Simulation summary

We ran DD-PBE0 on C₆H₈N₁₀O₁₀ [P-1, #2] (+1% (001) biaxial strain, out-of-plane dimension fixed) and found that its calculated energy band gap is 5.1 eV. We ran r2SCAN+SOC on Ge₃SiV₄Zr₄ [Pm, #6] and found that its calculated energy band gap is 0.0 eV. We ran HSE06 on CdSe₃TeZn₃ [Imm2, #44] and found that its calculated energy band gap is 1.5 eV. We ran PBEsol on gold bismuth telluride (AuBiTe) [C2/c, #15] (+2.4% (001) biaxial strain, out-of-plane dimension fixed) (remark: doubtful: it relaxed to a cell whose proportions differ from the given one's by over 8%) and found that its calculated energy band gap is 0.0 eV. We ran GW (G0W0@HSE06) on BaCdAsF [P4/nmm] (+0.75% uniaxial strain along [001]) and found that its calculated energy band gap is 2.0 eV. We ran PBEsol+DMFT on the Mn-In-Al compound MnInAl₂ [I4/mmm, #139] and found that its calculated energy band gap is 0.0 eV. We ran r2SCAN0 on Be₄Mg₂Se₃Te₃ [P3m1, #156] and found that its calculated energy band gap is 2.9 eV. We ran DD-r2SCANH on C22H16N2 [P21/c] and found that its calculated energy band gap is 3.8 eV. We ran MS-PBEl on LiS (lithium disulfide) [P6₃/mmc, #194] and found that its calculated energy band gap is 1.7 eV. We ran DD-PBE0 on CS₂ (carbon disulfide) [P4₂/mnm, #136] (at 2 GPa) and found that its calculated energy band gap is 4.2 eV. When zinc-blende gallium nitride (uniaxial strain ε = -0.8% along [110]) is calculated with PBEsol, the calculated energy band gap is 1.7 eV. When unstrained GaN (zincblende, F-43m) is measured, the band gap is 3.3 eV (0 K). When TeO₂ (tellurium dioxide) [C2/c, #15] (+4.5% shear deformation between [100] and [010]) is calculated with DD-r2SCANH, the calculated energy band gap is 4.7 eV. Experiment gives unstrained TeO2 (P43212) a band gap of 3.69 eV (powder, 295 K, diffuse reflectance). We ran PBEsol+DMFT on CsFeH₆MgRb [P3m1, #156] and found that its calculated energy band gap is 1.5 eV. When MgPb4S5 [R-3m] (-0.5% uniaxial strain along [11-20]) is calculated with LDA, the calculated energy band gap is 0.2 eV. We ran MS1 on C₆H₁₆Al₂Cl₄N₂ [P-1, #2] (uniaxial strain ε = +0.5% along [010]) and found that its calculated energy band gap is 6.4 eV. When ruthenium telluride (Ru₂Te) [P6₃/mmc, #194] is calculated with MS2, the calculated energy band gap is 0.0 eV.